Computed values

r2SCAN+rVV10 predicts that sodium calcium bromide (Na₂Ca₃Br₈) (No. 12) (remark: without LO-TO splitting) has a maximum zone-center phonon frequency (no LO-TO splitting) of 240 1/cm.

r2SCAN+rVV10 gives Ag₂HgSiTe₄ (No. 121) (remark: without LO-TO splitting) a maximum zone-center phonon frequency (no LO-TO splitting) of 350 1/cm.

r2SCAN+U predicts that strontium lead nickel oxide (Sr₃PbNiO₆) (No. 167) (remark: without LO-TO splitting) has a maximum zone-center phonon frequency (no LO-TO splitting) of 536 1/cm.

DFT (r2SCAN) gives Gd₃(BO₃)₂F₃ (No. 15) (remark: without LO-TO splitting) a maximum zone-center phonon frequency (no LO-TO splitting) of 1386 1/cm.

r2SCAN+U gives Ba₂VO(PO₄)₂ (No. 15) (remark: without LO-TO splitting) a maximum zone-center phonon frequency (no LO-TO splitting) of 1111 1/cm.

DFT (r2SCAN) gives K₃Nd(PO₄)₂ (No. 11) (remark: has imaginary modes; without LO-TO splitting) a maximum zone-center phonon frequency (no LO-TO splitting) of 1102 1/cm.

r2SCAN+rVV10 gives SBT (No. 36) (remark: without LO-TO splitting) a maximum zone-center phonon frequency (no LO-TO splitting) of 952 1/cm.

DFT (r2SCAN) predicts that lithium orthotitanate (No. 63) (remark: without LO-TO splitting) has a maximum zone-center phonon frequency (no LO-TO splitting) of 766 1/cm.

DFT (r2SCAN) gives LaBiO3 (P21/c) (remark: has imaginary modes; without LO-TO splitting) a maximum zone-center phonon frequency (no LO-TO splitting) of 561 1/cm.

r2SCAN+rVV10 predicts that WMo₂Se₄S₂ (No. 156) (remark: without LO-TO splitting) has a maximum zone-center phonon frequency (no LO-TO splitting) of 425 1/cm.

r2SCAN+U+rVV10 gives Mn₅O₉F (No. 1) (remark: without LO-TO splitting) a maximum zone-center phonon frequency (no LO-TO splitting) of 641 1/cm.

r2SCAN+rVV10 predicts that SiSe2 (P21/c) (remark: without LO-TO splitting) has a maximum zone-center phonon frequency (no LO-TO splitting) of 494 1/cm. Experiment gives SiSe2 (bulk chain structure of edge-sharing tetrahedra, Ibam) a highest zone-centre phonon of 515 cm⁻¹ (Raman).

r2SCAN+rVV10 gives ordered InTe₀.₅S₂.₅ (No. 1) (remark: without LO-TO splitting) a maximum zone-center phonon frequency (no LO-TO splitting) of 374 1/cm.

DFT (r2SCAN) predicts that ZrIn₃ intermetallic (No. 139) (remark: without LO-TO splitting) has a maximum zone-center phonon frequency (no LO-TO splitting) of 185 1/cm.

DFT (r2SCAN) gives barium platinum arsenide (BaPtAs₂) (No. 63) (remark: without LO-TO splitting) a maximum zone-center phonon frequency (no LO-TO splitting) of 195 1/cm.

DFT (r2SCAN) gives AlTa3(PO4)6 (R3) (remark: without LO-TO splitting) a maximum zone-center phonon frequency (no LO-TO splitting) of 1331 1/cm.

DFT (r2SCAN) gives strontium iridium oxide (Sr₅Ir₃O₁₂) (No. 189) (remark: without LO-TO splitting) a maximum zone-center phonon frequency (no LO-TO splitting) of 652 1/cm.

DFT (r2SCAN) predicts that BaLa(BO₃)₂ (No. 15) (remark: without LO-TO splitting) has a maximum zone-center phonon frequency (no LO-TO splitting) of 1244 1/cm.

DFT (r2SCAN) predicts that beta-BaZr(PO₄)₂ (remark: has imaginary modes; without LO-TO splitting) has a maximum zone-center phonon frequency (no LO-TO splitting) of 1206 1/cm.

DFT (r2SCAN) gives KNaMoO₂F₄ (No. 129) (remark: has imaginary modes; without LO-TO splitting) a maximum zone-center phonon frequency (no LO-TO splitting) of 926 1/cm. When KNaMoO2F4 (alloy, P4/nmm) is measured, the highest zone-centre phonon is 969 cm⁻¹ (ATR infrared spectroscopy).

DFT (r2SCAN) gives NbRhSn intermetallic (No. 216) (remark: without LO-TO splitting) a maximum zone-center phonon frequency (no LO-TO splitting) of 221 1/cm.

DFT (r2SCAN) gives neodymium chromium sulfide (NdCrS₃) (No. 62) (remark: without LO-TO splitting) a maximum zone-center phonon frequency (no LO-TO splitting) of 378 1/cm.

r2SCAN+rVV10 gives PbBi₂Po₂S₂ (No. 166) (remark: without LO-TO splitting) a maximum zone-center phonon frequency (no LO-TO splitting) of 229 1/cm.

r2SCAN+U+rVV10 gives molybdenum trichloride oxide (No. 14) (remark: without LO-TO splitting) a maximum zone-center phonon frequency (no LO-TO splitting) of 1049 1/cm.